DFT results

r²SCAN+D3(BJ)-ATM predicts that monoclinic Bi₃In₄SbS₁₂ (Pm) has a formation energy of -0.67 eV/atom.
Measurements on unstrained CuAlSe2 (I-42d) find a band gap of 2.67 eV (295 K). SCAN+rVV10 predicts that chalcopyrite CuAlSe2 (I-42d) (-1% biaxial strain in the (100) plane) has a calculated smallest direct gap of 1.454 eV.
In experiments on GaN (P63mc) at ambient pressure, the band gap is 3.39 eV (bulk). HSE06 gives tetragonal GaN (gallium nitride) (P4₂/mnm) (at 8 GPa) a calculated smallest direct gap of 3.464 eV.
SevenNet-0+D3(BJ) (machine-learned potential) predicts that trigonal BeS (beryllium sulfide) (P3̄m1) has a lowest optical phonon at the zone centre (negative if imaginary) of 166.2 cm⁻¹.
Measurements on unstrained SrFeO3 (cubic perovskite, Pm-3m) find a highest zone-centre phonon of 559 cm⁻¹ (300 K, far-infrared ellipsometry). PBEsol predicts that perovskite strontium ferrate(IV) (uniaxial strain ε = +3% along [001]) (remark: without LO-TO splitting) has a highest zone-center phonon frequency of 549 cm-1.
LDA gives tetragonal CoFe₂ (I4/mmm) a density of states within about 0.2 eV of the Fermi level of 0.651 states/eV per atom, a mean Fermi velocity of 3.999 10⁵ m/s, a spin polarisation near the Fermi level of -47.60 % and a largest spin moment on one atom of 2.588 μB.
HSE06 gives tetragonal Ga₅CoLa (P4/mmm) (remark: without LO-TO splitting) a highest zone-center phonon frequency of 235 cm-1.
HSE12s gives hexagonal Al₂CuRu (P6₃mc) (remark: doubtful) a density of states within about 0.2 eV of the Fermi level of 0.269 states/eV per atom.
PET-MAD-S 1.6 (machine-learned potential) predicts that trigonal Al₂In₄PSb₅ (P3m1) has a shear modulus (Hill average) of 23.15 GPa, a Young's modulus (Hill average) of 59.83 GPa, an elastic constant C11 of 80.26 GPa, an elastic constant C12 of 33.64 GPa, an elastic constant C13 of 26.74 GPa and an elastic constant C33 of 98.18 GPa.
HSEsol gives TaSn (Cmmm) a density of states within about 0.4 eV of the Fermi level of 0.408 states/eV per atom.
r²SCAN-L gives rhombohedral HgCd₃Sb₄As₄ (R3m) (+4.5% (0001) biaxial strain, out-of-plane dimension fixed) (remark: doubtful) an energy relative to the unstrained cell of 17.90 meV/atom.
PET-MAD-S 1.6 (machine-learned potential) gives hexagonal In₂Ni₃Ge (P6/mmm) (-2.4% (112̄0) biaxial strain, out-of-plane dimension fixed) a lowest optical phonon at the zone centre (negative if imaginary) of 70.83 cm⁻¹.
SevenNet-0 (machine-learned potential) predicts that cubic CdScLaMg (F4̄3m) (uniaxial strain ε = +1% along [100]) has a lowest optical phonon at the zone centre (negative if imaginary) of 76.99 cm⁻¹.
WC predicts that tetragonal AlGa₂ScN₄ (P4̄m2) has a calculated band gap of 2.16 eV.
PBEsol gives tetragonal Cd₂Cs₂F₄BrCl (I4mm) an elastic constant C33 of 39.52 GPa, an elastic constant C44 of 5.55 GPa, a Poisson's ratio (Hill average) of 0.379, a longitudinal speed of sound in a polycrystal of 3.158 km/s, a transverse speed of sound in a polycrystal of 1.395 km/s and an elastic Debye temperature of 159.5 K.
vdW-DF-cx predicts that orthorhombic Si₇C (Amm2) (+2.25% [100]/[001] shear strain) has a density of states within about 0.2 eV of the Fermi level of 0.100 states/eV per atom, an energy relative to the unstrained cell of 2.097 meV/atom and a shear stress of 1.670 GPa.